Simulation summary

Compound; Space group; System; Theory; Remark; Result; measured
HfSiC₂; P6₃mc; -; GW (G0W0@PBE); -; calculated lowest direct bandgap 1.460 eV; -
cuprite Cu₂O; -; (001) biaxial strain, ε_∥ = +2.4%, ε_⊥ = 0; DFT-PBEsol; without LO-TO splitting; highest phonon wavenumber at q = 0 (without LO–TO splitting) 611 cm^-1; unstrained Cu2O (Pn-3m): highest zone-centre phonon 79 meV (Γ4- (Γ15-) mode)
Hf₃Zr₂Se₁₀; P3̄m1; (0001) biaxial strain, ε = -0.5%; PBE+D3(BJ); without LO-TO splitting; highest phonon wavenumber at q = 0 (without LO–TO splitting) 266 cm^-1; -
Ge₃Si₃N₈; C2; (010) biaxial strain, ε = -1.2%; DFT-PBE; -; average volume per atom 11 Å^3/atom; -
MgCu4O5; I-4; -; DFT-PBEsol; -; "density ρ 5.297 g/cm^3; nearest-neighbor distance averaged over all atoms 1.928 Å; cell parameter a 7.222 Å; lattice constant c 4.310 Å; average Cu-site bond length (4 nearest neighbors) 1.933 Å"; -
CuScF₄; R3̄m; -; DFT-PBEsol; doubtful; hole effective mass (harmonic mean over directions) 4.788 m_e; -
In₂AlSb₃; P3m1; -; MACE-MPA-0 (machine-learned potential); -; "G_H 18.78 GPa; isotropic Young's modulus in the Voigt–Reuss–Hill (VRH) scheme 49.15 GPa; elastic stiffness coefficient c11 73.02 GPa; elastic stiffness coefficient c12 29.76 GPa; elastic stiffness coefficient c13 24.65 GPa; elastic stiffness coefficient c33 80.42 GPa"; -
cubic SrTiO₃; -; -1% axial strain in the [001] direction; LAK; -; "strain energy per atom 1.369 meV atom⁻¹; longitudinal stress in uniaxial tension (+) or compression (−) -3.048 GPa"; -
KSrZrNbO6; F-43m; -; SevenNet-l3i5 (machine-learned potential); -; average volume per atom 14 Å^3/atom; -
K₄PbCTe; R3m; fixed K₄PbCSe cell; DFT (r2SCAN); -; calculated lowest direct bandgap 0.947 eV; -
rock-salt ZnO; Fm3̄m; (001) biaxial strain, ε = +0.8%; DFT-PBEsol; without LO-TO splitting; highest phonon wavenumber at q = 0 (without LO–TO splitting) 270 cm^-1; unstrained ZnO (P63mc): highest zone-centre phonon 551.7 cm⁻¹ (single crystal, 10 K, inelastic neutron scattering)
cubic BaCl₂; Fm3̄m; -; r2SCAN+D3(BJ); -; average volume per atom 33 Å^3/atom; volume 32.95 Å³/atom (diffraction)
Ge2ZrSiO6; Pmm2; on the lattice of Ge2ZrTiO6; DFT-PBEsol; -; "nearest-neighbor distance averaged over all atoms 1.867 Å; mean first-shell distance ⟨R⟩ for the Si site 1.612 Å"; -
NdCrO₃; Pm3̄m; -; r2SCAN+rVV10; not the ground state; magnetic moment per atom 1.2 μB per atom; -
Hf₂ZrTi₂N₅; Imm2; (100) biaxial strain, ε = +1.6%; DFT-PBEsol; -; DOS within ~0.2 eV of E_F 0.400 states/eV per atom; -
wurtzite ZnSe; P6₃mc; (0001) biaxial strain, ε_∥ = +1.5%, ε_⊥ = 0; DFT-PBEsol; without LO-TO splitting; highest phonon wavenumber at q = 0 (without LO–TO splitting) 207 cm^-1; unstrained ZnSe (zinc blende, F-43m): highest zone-centre phonon 205 cm⁻¹ (powder, 300 K, Raman scattering)